formula; symmetry; system; theory; work function [eV]; experiment
MnP-type iridium monosilicide; -; (0 1 0) facet, 4.9 Å film; LDA; 5.04; IrSi (Pnma): work function 5.08 eV (photoemission in UHV)
Hf2NiCu3Ga2; P3m1; (11-20) surface, 8.2 Å film; HSE; 4.53; -